How well do first-principles methods describe tetragonal WSi2 (I4/mmm)?

Formation energy: calculated: vdW-DF2 0.11 eV/atom; r2SCAN, corrected for spin-orbit coupling -0.288 eV/atom; r²SCAN -0.312 eV/atom; GGA-PBEsol -0.448 eV/atom; HSE -0.37 eV/atom; PET-OMat-S (machine-learned potential) -0.33 eV/atom; AM05 -0.502 eV/atom; r2SCAN+D4 -0.353 eV/atom; PBE0 -0.382 eV/atom; revTPSS -0.5 eV/atom; BEEF-vdW, with its ensemble's spread -0.316 eV/atom; PET-OMATPES (a learned potential that was trained on r2SCAN), at its own relaxed structure and not DFT's -0.3 eV/atom; PW91 -0.288 eV/atom; r2SCAN+rVV10 -0.334 eV/atom | lab: -92 kJ/mol, or -0.318 eV/atom (formation enthalpy, MoSi2-type, C11b, 298 K)
Young's modulus: calculated: SevenNet-0 (machine-learned potential) 176.5 GPa; r2SCANh 503 GPa; r2SCAN+D3 500 GPa; SCAN 465 GPa; LDA 478.8 GPa; GGA-PBEsol 465.7 GPa; GGA-PBE 441.2 GPa; r²SCAN 482 GPa; PET-OMat-S (machine-learned potential) 385.4 GPa; LAK 476 GPa; r2SCAN+rVV10 489 GPa; PBE0 506 GPa; RPBE 431 GPa; HSE 499 GPa | lab: 467.9 GPa; 468 GPa; 438 GPa (tetragonal)
C13: calculated: HSE06+D3 108 GPa; rVV10 87.7 GPa; PBE0 99.9 GPa; OFR2 101 GPa; HSE 99.6 GPa; optB88-vdW 87.4 GPa; GGA-PBEsol 101 GPa; vdW-DF3-opt2 93.6 GPa; LDA 103.4 GPa; SevenNet-0 (machine-learned potential) 180.2 GPa; r2SCANh 100 GPa; MS2 98.8 GPa; r²SCAN 98.8 GPa; GGA-PBE 92.52 GPa | lab: 81 GPa